First-principles data

Ba2B3S6Br [P-6] was studied in HSE06, where its cell volume per atom equals 29.0 Å³ per atom.
Within r2SCAN, ScTi2Os3 [P4/mmm] is found to have a cell volume per atom of 15.2 Å³ per atom.
Within r2SCAN+rVV10, NiAlSi2 [P3m1] is found to have a cell volume per atom of 15.3 Å³ per atom.
Within r2SCAN, Rb2Zr5Se6S2 [P-3m1, No. 164] is found to have a cell volume per atom of 24.2 Å³ per atom.
NaMo2O6 [Fm-3m, No. 225] was studied in r2SCAN, where its cell volume per atom equals 12.4 Å³ per atom.
Within LDA, SrRhSb [P-6m2, No. 187] is found to have a cell volume per atom of 25.0 Å³ per atom.
LiAl2B4 [Immm, No. 71] was studied in r2SCAN, where its cell volume per atom equals 9.3 Å³ per atom.
VO(OH) [Pc] was studied in r2SCAN+D4, where its cell volume per atom equals 8.2 Å³ per atom.
Li2Bi2SiTe5 [P1, No. 1] was studied in r2SCAN+D4, where its cell volume per atom equals 29.3 Å³ per atom.
Within r2SCAN, GeB5O7F3 [Cmc21, No. 36] is found to have a cell volume per atom of 10.3 Å³ per atom.
Within r2SCAN+rVV10, CsInPo2 [C2/c] is found to have a cell volume per atom of 44.6 Å³ per atom.
SnTaNF4 [P4] was studied in r2SCAN, where its cell volume per atom equals 16.2 Å³ per atom.
BiInSe [R-3m, No. 166] was studied in r2SCAN+rVV10, where its cell volume per atom equals 32.2 Å³ per atom.
KHgBi [F-43m, No. 216] was studied in r2SCAN, where its cell volume per atom equals 33.8 Å³ per atom.
CsInCl3 [Fm-3m, No. 225] was studied in r2SCAN+rVV10, where its cell volume per atom equals 32.4 Å³ per atom.
Within r2SCAN+rVV10, NaCu2NbS4 [Ama2, No. 40] is found to have a cell volume per atom of 22.6 Å³ per atom. When it is measured, the volume is 23.40 Å³/atom (150 K, diffraction).